Formula & Symmetry & lab value & Method & V/N [Å³/atom] \\
\hline
carbon dioxide (CO₂) & P6₂22 & CO2 (Pa-3): volume 14.82 Å³/atom (150 K, diffraction) & PBEsol & 8.1 \\